Computed values

Task: estimate the PET-MAD-S 1.6 (machine-learned potential) result for the (010) face of FeB-type TiSi (t_film = 3.6 Å).
Answer: surface formation energy 1.99 J m⁻²

Q: What does LDA give for Ba-I?
A: The average DOS within approximately ±0.4 eV of the Fermi level is 1.339 states/eV per atom, the Hill-averaged shear modulus G_H is 6.73 GPa, the modulus of elasticity (Hill average) is 16.61 GPa, the stiffness matrix element C11 is 14.09 GPa, the stiffness matrix element C12 is 8.61 GPa and the stiffness matrix element C44 is 12.07 GPa.
Experiment gives it a shear modulus of 5 GPa, a Young's modulus of 12.65 GPa (bcc), a C11 of 12.6 GPa (single crystal), a C12 of 8 GPa (single crystal) and a C44 of 9.5 GPa (300 K, inelastic neutron scattering).

Q: What does LDA give for the (010) face of FeB4 (Pnnm) (t_film = 5.3 Å) (remark: doubtful: it includes the strain energy of another functional's geometry)?
A: The surface formation energy is 4.32 J m⁻².

Q: What does PBE give for the (10-10) face of 2H-Ge (slab thickness 10.4 Å, H-passivated)?
A: The ionization potential (IP) is 3.79 eV.

Task: estimate the HSE06 result for Sc2InN3 (P-3m1).
Answer: calculated minimum direct energy gap 3.352 eV

Task: estimate the rSCAN result for tin on the aluminum site in 211 MAX phase V2AlC (1/8 substitution).
Answer: average DOS within approximately ±0.4 eV of the Fermi level 0.567 states/eV per atom

Q: What does PBEsol give for an isolated sheet of SnPtS4?
A: The effective mass of electrons is 0.52 m_0.

Q: What does PBEsol give for the (101) face of ordered CoGe0.4Si0.6 (P4/mmm) (t_film = 10.8 Å)?
A: The mean nearest-neighbor separation is 2.312 Å, the slab thickness between the outermost nuclei is 11.06 Å and the smallest interatomic separation is 2.243 Å.

Task: estimate the PBEsol result for a neutral aluminum-on-phosphorus antisite defect in AlPO4 (I-4) (biaxially strained by -1% in the (001) plane, cell of 30 atoms).
Answer: total magnetization of the cell 2 Bohr magnetons and max. atomic spin moment m_s 0.369 Bohr magnetons

Task: estimate the WC result for TiSn3S4Te4 (C2/m).
Answer: average DOS within approximately ±0.4 eV of the Fermi level 0.424 states/eV per atom

Task: estimate the PBEsol result for the (11-20) face of CdSnSbBi (R3m) (t_film = 9.4 Å) (remark: doubtful).
Answer: WF 4.38 eV

Q: What does PET-OMat-S (machine-learned potential) give for a neutral arsenic vacancy defect (site 1 of 3) in Mg3As2 (P4_2/nmc) (Mg-rich environment, 40 atoms per supercell)?
A: The defect formation enthalpy ΔH_f is 1.65 eV.

Task: estimate the LDA result for the (100) face of In2AlNSb2 (I-4m2) (t_film = 8.2 Å).
Answer: average DOS within approximately ±0.2 eV of the Fermi level 0.166 states/eV per atom

Q: What does LDA give for an isolated sheet of AlGa2N3 (Fmm2) (2L)?
A: The ionization potential (IP) is 5.73 eV.

Task: estimate the PBE+D3(BJ) result for TaWMo2S8 (P-6m2).
Answer: a 3.189 Å and c 24.06 Å

Task: estimate the SevenNet-l3i5+D3(BJ) (machine-learned potential) result for gallium on the tin site in SnPtS3Se (Pm) (1/4 substitution).
Answer: energy of substitution -0.13 eV